First-principles data

HSE06 run on BaYPuO6 (barium yttrium plutonium oxide) (space group P-31c) finished: theoretical smallest direct gap = 3.27 eV
HSE06 run on Cd3TeSe2 (space group Fdd2) finished: theoretical smallest direct gap = 1.44 eV, theoretical band-gap energy (incl. SOC) = 1.25 eV, theoretical minimum vertical band gap in the presence of SOC = 1.25 eV
HSE06 run on Gd2TiO5 (gadolinium titanium oxide) (space group Pnma) finished: theoretical smallest direct gap = 4.82 eV
HSE06 run on Ba2YGaTe5 (barium yttrium gallium telluride) (space group Cmc21) finished: theoretical smallest direct gap = 1.08 eV, theoretical band-gap energy (incl. SOC) = 0.82 eV, theoretical minimum vertical band gap in the presence of SOC = 0.82 eV; vs experiment: band gap 1.08 eV (powder, diffuse reflectance)